Task: estimate the GGA-PBE result for orthorhombic dicobalt silicide.
Answer: a-axis length 4.882 Å, lattice constant b 3.712 Å, c 7.041 Å, mass per unit volume 7.599 g/cm³, mean NN distance 2.304 Å and minimum atomic pair distance r_min 2.291 Å
As measured, it has a = 4.918, b = 3.738, c = 7.109 Å (diffraction, on the paper's own axes) and a density of 7.43 g/cm³ (orthorhombic).

Task: estimate the GGA-PBEsol result for Ca₆As₂Cl₃Br₃ in P-4m2.
Answer: a-axis length 5.781 Å and c 11.54 Å